Calculated properties

compound & space group & functional & remark & result & experiment \\
\hline
Fe2Pt2Ni3 & I4/mmm, No. 139 & PBEsol & doubtful: it includes the strain energy of another functional's geometry & ΔH_f 0.0 eV atom⁻¹ & - \\
CdAsTe3 & C2/m & PBE+D3(BJ) & - & unit cell dimension a 7.010 Å; lattice parameter b 12.19 Å; c 7.542 Å; density 6.165 g/cm^3; avg. NN distance r_NN 2.648 Å; ∠(a, c) of the conventional cell 107.6 degrees & - \\
21R-SiC & - & PET-MAD-S 1.6+D3(BJ) (machine-learned potential) & - & average volume per atom 10 Å³ per atom & SiC (P3m1): volume = 10.35 Å³/atom (diffraction) \\
Mo2TeS3 & Cm, No. 8 & LDA & - & calculated bandgap 0.6 eV & - \\